Calculated properties

Compound & Symmetry & Case & experiment & Functional & Remark & Result \\
\hline
Ga$_2$AlP$_2$Sb (100) & Imm2, No. 44 & 8.0-Å-thick slab & - & LDA & - & electron affinity 4.33 eV \\
Ca$_2$MnPd$_9$ & P4/mmm, No. 123 & neutral H at an interstitial site ($\mathrm{H_{i}}$), 24-site supercell, all Δμ = 0 relative to the elemental phases & - & r²SCAN & - & defect formation energy -0.49 eV \\
Sr$_3$AlO$_4$H & I4/mcm, No. 140 & - & - & r2SCAN+D4 & - & calculated widest gap near the Fermi level 5.224 eV; calculated gap between filled and empty levels 5.224 eV \\
Nb8Co & I4/mmm & (100) surface, 19.2 Å film & - & HISS & - & density of states within about 0.2 eV of the Fermi level 0.735 states/eV per atom \\
Cu$_3$Ge & P6$_3$/mmc, No. 194 & neutral N at an interstitial site ($\mathrm{N_{i}}$), supercell size: 24 atoms & - & r²SCAN & - & largest shift of a host atom 0.390 Å \\
GdTlS$_2$ & R$\bar{3}$m, No. 166 & neutral missing S atom (VS), supercell size: 28 atoms & - & HSE06 & - & calculated widest gap near the Fermi level 1.098 eV; calculated gap between filled and empty levels 0.581 eV; net spin moment of the cell 49 μB; largest spin moment on one atom 7.019 μB \\
KLaTi2O6 & Amm2 & H substituting for O (site 3 of 3), 1 in 24 & - & PBEsol & - & lattice constant a 7.787 Å; lattice constant b 5.500 Å; lattice constant c 5.500 Å; mean distance from the doped site to its 2 nearest neighbours 2.057 Å; change in volume per atom 0.069 % \\
TiWNi$_2$Si$_2$ & P2$_1$/m, No. 11 & - & - & PBEsol & - & volume 12.6 Å³/atom \\
Co$_2$Ni (001) & I4$_1$/amd, No. 141 & 20.7-Å-thick slab & - & PBEsol & - & calculated band gap 0.00 eV \\
BiSbGe$_2$O$_7$ & C2, No. 5 & - & - & LDA & - & calculated band gap 1.76 eV \\
Ti$_8$CoRhAl$_6$ & P1, No. 1 & - & - & optB86b-vdW & - & calculated band gap 0.00 eV \\
Nb$_2$Fe (100) & I4/mmm, No. 139 & 7.8-Å-thick slab & - & r²SCAN & - & work function 3.87 eV \\
hexagonal LiO & P6$_3$/mmc, No. 194 & - & optical gap = 3.0 eV (powder, 295 K, UV/Vis diffuse reflectance) & DD-RSH-CAM & - & calculated widest gap near the Fermi level 7.453 eV; calculated gap between filled and empty levels 7.453 eV \\
BaSrGeO$_4$ & P2$_1$/m, No. 11 & neutral native O interstitial ($\mathrm{O_{i}}$), 28-site supercell, all Δμ = 0 relative to the elemental phases & - & HSE06 & - & defect formation energy 0.87 eV \\
LaZnIn & P6$_3$mc, No. 186 & substitutional Sn impurity at the In site (SnIn), site fraction 1/8 & - & r²SCAN & - & substitution energy -0.25 eV \\
LaPTe & - & (010) film, about 8 Å thick, orientation given in the ordered crystal's axes, with selenium in place of the outermost tellurium & - & HSE06 & - & calculated smallest direct gap 0.411 eV \\
IrRh$_2$Co$_5$ & I4/mmm, No. 139 & - & - & PBEsol & - & net moment 1.04 μB/atom \\
Cd4Hg4S5Te3 & Pm & - & - & HISS+SOC & - & calculated gap between filled and empty levels 0.000 eV \\
CrIr$_3$ (0001) & P6$_3$/mmc, No. 194 & 4.3-Å-thick slab & - & PBEsol+SOC & - & density of states within about 0.2 eV of the Fermi level 1.408 states/eV per atom; largest spin moment on one atom 2.311 μB; largest orbital moment on one atom, in size 0.105 μB \\
Ba$_2$InPbP & - & (010) film, about 10 Å thick, orientation given in the ordered crystal's axes, with gallium in place of the outermost indium & - & HSE06 & - & calculated smallest direct gap 0.304 eV \\
ZrSi$_2$ & C2/c, No. 15 & substitutional Pb impurity at the Si site (PbSi) (next to 4 Si and 4 Zr), site fraction 1/20 & - & OFR2 & - & density of states within about 0.4 eV of the Fermi level 0.283 states/eV per atom \\
ZrMoGe (010) & Pnma, No. 62 & 3.5-Å-thick slab & - & TM & - & calculated band gap 0.00 eV \\
InAl$_5$ & P4/mmm, No. 123 & substitutional Ge impurity at the Al site (GeAl) (site 1 of 3), site fraction 1/20 & - & r2SCAN+SOC & - & density of states within about 0.4 eV of the Fermi level 0.390 states/eV per atom \\
MoW2VSe5Te3 & Pm & - & - & r2SCAN+D3(BJ) & - & energy of formation -0.49 eV/atom \\
B$_4$P$_2$AsSb (010) & Cm, No. 8 & 5.0-Å-thick slab & - & HSE03 & - & calculated smallest direct gap 0.472 eV \\
stannite-type SnHgCu$_{2}$Te$_{4}$ & - & Mo$_\text{Cu}$ defect, 1 out of 8 & - & vdW-DF-C09 & doubtful: it includes the strain energy of another functional's geometry & substitution energy 2.18 eV \\
Na$_2$OsRuF$_{12}$ & C2, No. 5 & - & - & optPBE-vdW & - & largest spin moment on one atom 2.193 μB \\
Ba$_2$PtAuAl$_4$ & - & (010) film, about 8 Å thick, orientation given in the ordered crystal's axes, with indium in place of the outermost aluminum & - & GAM & - & work function 3.54 eV \\
Cs2CaCdI6 & - & (10-10) film, about 7 Å thick, with Br for the outermost I & - & TASK & - & electron affinity 1.56 eV \\
Al$_3$NiTe$_4$Br$_4$ & P1, No. 1 & - & - & SevenNet-l3i5 (machine-learned potential) & doubtful: it includes the strain energy of another functional's geometry & energy of mixing from NiTeBr and AlTeBr in the C2/m structure 65.69 meV/atom \\
ordered In$_{0.6}$Al$_{0.4}$P$_{0.8}$As$_{0.2}$ (100) & C2, No. 5 & 18.2-Å-thick slab & - & HSE06 & doubtful: it includes the strain energy of another functional's geometry & surface energy 1.49 J/m2 \\
Zr$_2$AlSi$_2$ & Immm, No. 71 & - & - & PBEsol & - & density of states within about 0.2 eV of the Fermi level 0.431 states/eV per atom; shear modulus (Hill average) 85.41 GPa; Young's modulus (Hill average) 213.2 GPa; Poisson's ratio (Hill average) 0.248; longitudinal speed of sound in a polycrystal 6.983 km/s; transverse speed of sound in a polycrystal 4.043 km/s \\